Simulation summary

Task: estimate the r²SCAN+U result for KMnF3 in Pnma.
Answer: maximum spin moment within an atomic sphere 4.24 μ_B, average spin splitting in the highest 1 eV of occupied states 0.001 eV, average spin splitting in the lowest 1 eV of unoccupied states 0.002 eV and min E(other magnetic orders) − min E(altermagnetic orders) 4.7 meV per magnetic atom
When KMnF3 (Pnma) is measured, the ordered moment is 4.8 μB (for Mn, 10 K, neutron powder diffraction).

Q: What does r²SCAN+U+rVV10 give for Ag₅CuBr₁₂ in P-1?
A: The maximum spin moment within an atomic sphere is 0.48 μ_B.

Q: What does r²SCAN+rVV10 give for Rb3Sr2NpSe6 in C2/m?
A: The maximum spin moment within an atomic sphere is 2.67 μ_B.

Q: What does r²SCAN+rVV10 give for CsYbS₂ in R-3m?
A: The maximum spin moment within an atomic sphere is 0.77 μ_B.

Q: What does r²SCAN+rVV10 give for NiCrSe4 in C2/m?
A: The maximum spin moment within an atomic sphere is 2.66 μ_B.

Task: estimate the r²SCAN+U+rVV10 result for Cu₂CoF₈ in P-1.
Answer: maximum spin moment within an atomic sphere 3.09 μ_B

Q: What does DFT-r2SCAN give for K₃ReF₈ in P6₃mc?
A: The maximum spin moment within an atomic sphere is 0.96 μ_B, the average spin splitting in the highest 1 eV of occupied states is 0.000 eV, the average spin splitting in the lowest 1 eV of unoccupied states is 0.00 eV and the min E(other magnetic orders) − min E(altermagnetic orders) is 0.1 meV per magnetic atom.

Task: estimate the DFT-r2SCAN result for La₄Zn₂In in R-3m.
Answer: maximum spin moment within an atomic sphere 0.18 μ_B

Task: estimate the DFT-r2SCAN result for CoAgAl2 in P4/mmm.
Answer: maximum spin moment within an atomic sphere 0.82 μ_B

Q: What does DFT-r2SCAN give for monostrontium ruthenate in Cmmm?
A: The maximum spin moment within an atomic sphere is 0.57 μ_B.
Experiment gives SrRuO3 (perovskite, Pnma) an ordered moment of 1.4 μB (for Ru, neutron diffraction).

Q: What does r²SCAN+U+rVV10 give for CsMnInBr4 in P21/m?
A: The maximum spin moment within an atomic sphere is 4.38 μ_B.

Task: estimate the r²SCAN+U result for Ca₄Fe₃CrO₁₀ in P2₁/c.
Answer: maximum spin moment within an atomic sphere 3.92 μ_B, average spin splitting in the highest 1 eV of occupied states 0.008 eV, average spin splitting in the lowest 1 eV of unoccupied states 0.008 eV and min E(other magnetic orders) − min E(altermagnetic orders) 8.5 meV per magnetic atom

Task: estimate the DFT-r2SCAN result for Zr₂Cr₄Ga₃C₃ in C2/c.
Answer: maximum spin moment within an atomic sphere 1.50 μ_B and min E(other magnetic orders) − min E(altermagnetic orders) -66 meV per magnetic atom

Task: estimate the DFT-r2SCAN result for Y2Mg2Fe in I4/mmm.
Answer: maximum spin moment within an atomic sphere 2.66 μ_B

Task: estimate the DFT-r2SCAN result for Hf₃VRu₄ in P4/mmm.
Answer: maximum spin moment within an atomic sphere 1.08 μ_B

Q: What does DFT-r2SCAN give for Mn₆Ga₅Al in Cmmm?
A: The maximum spin moment within an atomic sphere is 3.41 μ_B and the min E(other magnetic orders) − min E(altermagnetic orders) is -216 meV per magnetic atom.